Computed values

| crystal | space group | system | theory | remark | result | measured |
|---|---|---|---|---|---|---|
| CsCl-type CaTl | Pm-3m | - | PET-OMAD-S (machine-learned potential) | - | VRH shear modulus G 15.76 GPa; Hill-averaged Young's modulus 41.05 GPa; c11 42.74 GPa; c12 30.59 GPa; c44 29.17 GPa; Poisson's ratio (Hill) 0.302 | - |
| Si | - | - | PBE | without LO-TO splitting | highest-frequency Γ mode without LO–TO splitting 502 cm-1 | highest zone-centre phonon = 520.9 cm⁻¹ (Raman) |
| Al₂RhNi | P4/mmm, #123 | - | PBEsol | - | mean atomic volume 13 Å³ per atom | - |
| rock-salt TiC | - | 6 GPa | AM05 | - | density of states N(E) averaged over approximately EF ± 0.2 eV 0.149 states/eV per atom; Drude plasma energy ħω_p averaged over directions 3.584 eV; mean ρ0 × λ over crystal directions 23.60 10⁻¹⁶ Ω m² | - |
| TaP | P6̄m2, #187 | - | PBEsol | without LO-TO splitting | highest-frequency Γ mode without LO–TO splitting 367 cm-1 | TaP (I41md): highest zone-centre phonon = 411 cm⁻¹ (single crystal, Raman at room temperature) |
| Cu | Fm-3m | - | AM05 | - | density of states N(E) averaged over approximately EF ± 0.4 eV 0.319 states/eV per atom | - |
| WRb | Pm3̄m, #221 | - | PW91 | - | density of states N(E) averaged over approximately EF ± 0.4 eV 2.785 states/eV per atom | - |
| ZnSe | - | +1% [111] uniaxial strain | PBEsol | - | bulk modulus B0 64 GPa | unstrained ZnSe (zincblende, F-43m): bulk modulus = 62.4 GPa |
| NbZr₂CN₂ | P3m1, #156 | - | PBEsol | - | bulk resistivity at room temperature 25 micro-ohm cm | - |
| A15 Ta₃Si | - | - | PBEsol | - | enthalpy of formation -0.3 eV atom⁻¹ | Ta3Si (P42/n): formation enthalpy = -154 kJ/mol (298 K) |
| YAlO₃ | P3m1, #156 | - | LDA (VWN) | - | CBM effective mass 0.39 m_e | - |
| CsCl-type RuSi | - | - | SCAN | - | mean atomic volume 12 Å³ per atom | - |
| BeZnSeTe | P3m1 | - | PET-MAD-S 1.6 (machine-learned potential) | without LO-TO splitting | highest-frequency Γ mode without LO–TO splitting 497 cm-1 | - |
| Al₂RhLi | Fm3̄m, #225 | lattice fixed to that of LiRhGa₂ | vdW-DF-cx | - | density of states N(E) averaged over approximately EF ± 0.2 eV 0.372 states/eV per atom; Fermi velocity averaged over the Fermi surface 8.115 10⁵ m/s | - |
| T2-Al₂MgC₂ | - | -1% [112̄0] uniaxial strain | PBE | - | mean atomic volume 12 Å³ per atom | unstrained Al2MgC2 (P-3m1): volume = 11.49 Å³/atom (298 K, diffraction) |
| B2 ZnAu | Pm3̄m, #221 | - | LDA | - | density of states N(E) averaged over approximately EF ± 0.2 eV 0.231 states/eV per atom; Fermi velocity averaged over the Fermi surface 14.92 10⁵ m/s | - |
| O3-CoNaO₂ | R3̄m, #166 | - | PBEsol | without LO-TO splitting | highest-frequency Γ mode without LO–TO splitting 579 cm-1 | highest zone-centre phonon = 586 cm⁻¹ (powder, Raman scattering) |
| SrIr2 | Fd-3m | - | PBE | - | density of states N(E) averaged over approximately EF ± 0.2 eV 1.008 states/eV per atom | - |
| cristobalite-type BAsO4 | I-4 | - | PBE+D3(BJ) | - | mean atomic volume 12 Å³ per atom | volume = 11.26 Å³/atom (diffraction) |
| PtRb₂C₂ | P3̄m1, #164 | - | PBE | without LO-TO splitting | highest-frequency Γ mode without LO–TO splitting 1784 cm-1 | highest zone-centre phonon = 1833 cm⁻¹ (powder, Raman) |
| rock-salt YSe | Fm-3m | - | PET-OMAD-S (machine-learned potential) | - | bulk modulus B0 77 GPa | bulk modulus = 82 GPa |
| 3C-SiC | - | - | PBEsol | - | a 4.364 Å; crystal density 3.204 g/cm^3; average nearest-neighbour interatomic distance 1.890 Å; shortest center-to-vertex distance in the Si coordination polyhedron 1.890 Å; longest center-to-vertex distance in the Si coordination polyhedron 1.890 Å | a = 4.348 Å (cubic), density = 3.21 g/cm³ (3C) |
| D022 Al₃Ti | - | - | r2SCAN | - | mean atomic volume 16 Å³ per atom | - |
| SnPd₂Lu | Fm3̄m, #225 | - | PBEsol | - | mean atomic volume 18 Å³ per atom | volume = 18.34 Å³/atom (diffraction) |